When Sc$_2$InN in R-3m is calculated with LDA, the DOS within ~0.2 eV of E$_F$ is 0.540 states/eV per atom and the Fermi-surface average of v$_F$ is 4.323 10⁵ m/s.
We ran GGA-PBEsol on ordered HgBe$_2$S$_{1.5}$Se$_{1.5}$ in P3m1 and found that its direction-averaged hole mass m$_h$ (harmonic mean) is 0.616 m0.
When NbTa$_5$Mo$_6$ in Immm (strained +1.8% in shear between [001] and [010]) is calculated with GGA-PBEsol, the DOS within ~0.4 eV of E$_F$ is 0.711 states/eV per atom, the strain energy is 1.220 meV/atom and the σ$_{shear}$ is 1.293 GPa.
When IrPb in Cmcm is calculated with HSE, the calculated bandgap energy is 0.00 eV.
When Cu$_2$GeS$_2$Te in Imm2 is calculated with WC, the bulk elastic modulus is 73 GPa.
When TaCoNi2Al4 in P4/mmm is calculated with GGA-PBEsol, the E$_{form}$ is -0.41 eV/atom.
We ran HSE06+D3(BJ) on Sn2PtS6 in C2/m (at 6 GPa) and found that its CBM effective mass is 0.36 m0.
In the lab, UO3 (P21) shows a band gap of 2.17 eV (experimental value quoted from Idriss). We ran HSE on uranic oxide (UO$_3$) in P2$_1$2$_1$2$_1$ and found that its calculated lowest direct band-gap energy E$_{dir}$ is 4.079 eV.
As measured, unstrained PbZrO3 (Pbam) has a volume of 14.27 Å³/atom (100 K, diffraction). When lead(II) zirconate (PbZrO$_3$) in P2$_1$/m (uniaxially strained by -2.4% along [010]) is calculated with PET-OMAD-S (machine-learned potential), the atomic volume is 13.5 Å³/atom.
We ran r²SCAN on AlNbCN in C2/m and found that its crystal density is 5.981 g/cm³, its average nearest-neighbour interatomic distance is 2.113 Å, its unit-cell parameter a is 10.17 Å, its b is 3.028 Å, its lattice parameter c is 5.326 Å and its conventional unit-cell parameter β is 98.82 °.
We ran LDA on B$_4$BiAsSb$_2$ in Amm2 (ε$_{biax}$ = +1.6% in the (001) plane) and found that its strong optical absorption onset E$_{onset}$ at 10 μm⁻¹ is 2.403 eV, its 589 nm reflectivity is 38.33 %, its refractive index n (λ = 589 nm) is 4.247, its optical extinction coefficient at a wavelength of 589 nm is 0.126, its refractive index n (λ = 193 nm) is 1.344 and its optical extinction coefficient at a wavelength of 193 nm is 3.135.
We ran HSE on InLaAu$_2$Zn$_2$ in C2/m and found that its DOS within ~0.2 eV of E$_F$ is 0.420 states/eV per atom, its modulus of rigidity (Hill average) is 28.65 GPa, its isotropic Young's modulus in the Voigt–Reuss–Hill (VRH) scheme is 76.64 GPa, its Poisson's ratio (Voigt–Reuss–Hill average) is 0.337, its polycrystalline longitudinal sound velocity is 3.388 km/s and its transverse acoustic velocity v$_T$ in polycrystalline form is 1.679 km/s.
When C$_{12}$H$_{10}$Cl$_2$ZnN$_2$O$_4$ in P-1 (constrained to the C$_{12}$H$_{10}$Cl$_2$HgN$_2$O$_4$ lattice) is calculated with LDA, the calculated bandgap energy is 2.31 eV.
We ran GGA-PBEsol on MgZn3S3Se in Cm and found that its bulk elastic modulus is 69 GPa.
When WAs2 in C2/m (+1.6% biaxial strain in the (001) plane) is calculated with HSE, the DOS within ~0.2 eV of E$_F$ is 0.316 states/eV per atom.
When MgYPd in P-62m is calculated with GGA-PBEsol, the atomic volume is 21.0 Å³/atom.